Calculated properties

r2SCAN gives Ru6Ga5Ge (Cmmm, no. 65) a bulk modulus of 227 GPa.
In experiments on BaTiSi3O9 (P-6c2), the bulk modulus is 117.9 GPa (benitoite, low-pressure hexagonal, single crystal, single-crystal X-ray diffraction compression). r2SCAN+rVV10 predicts that BaTiSi3O9 (P-6c2, no. 188) has a bulk modulus of 124 GPa.
r2SCAN gives NbVP (Pnma, no. 62) a V/N of 13.9 Å³/atom.
r2SCAN gives ZrFe4Si2 (Pnnm, no. 58) a V/N of 13.4 Å³/atom.
r2SCAN, for one domain at 0 K gives K2ZnSi2O6 (C2221, no. 20) an unsigned longitudinal piezoelectric modulus d in the c direction of 0.0 pC/N.
optB86b-vdW predicts that Zr2PTe2 (R-3m, no. 166) has a theoretical density of 6.32 g/cm³, an energy relative to competing phases of -37 meV per atom and a density of states at the Fermi level of 0.41 per eV per atom.
r2SCAN+U with the gap of HSE06, with independent particles gives Ag2CuFeO4 (P2/m, no. 10) (gap: HSE06, wavelength: 248, period: 100, width: 30, height: 180) a film refractive index at 248 nm of 2.73 and an extinction coefficient κ of the film at a wavelength of 248 nm of 1.58.
G0W0 from r2SCAN gives Hf2ZrN4 (Pnma, no. 62) an onset energy of fast electron-initiated impact ionization (G0W0) of 6.66 eV, a hole energy at the onset of rapid impact ionization from G₀W₀ of 4.9 eV, an electron lifetime τ(Ec + 15 eV) from G_0W_0 of 0.67 fs and a calculated G0W0 band gap used for the impact ionization rates of 2.03 eV.
As measured, ReSi (P213) has a density of 13.1 g/cm³ (FeSi type (B20), X-ray). r2SCAN predicts that B20 ReSi has a theoretical density of 13.13 g/cm³, an energy relative to competing phases of 52 meV per atom, a cohesive energy of the solid of 6.40 eV atom⁻¹ and a density of states at the Fermi level of 0.62 per eV per atom.
vdW-DF-cx predicts that Ca7Sb3O2 (I4/mmm, no. 139) has an enthalpy of formation of -1.74 eV atom⁻¹.
the Boltzmann equation for a metal (r2SCAN, scaled by Ziman's formula, with PBEsol's spin-orbit correction) predicts that CuAl2-type Ta2Ni (I4/mcm) (spin-orbit: if heavy) has an electrical resistivity due to phonon scattering at 77 K in the Ziman approximation, using r2SCAN with any correction for spin-orbit interaction of 8.07 micro-ohm cm.
r2SCAN predicts that Sr3Nd2Sn4 (P21/c, no. 14) (remark: 4f moments left out) has a total magnetic moment per atom of 0.00 μB per atom.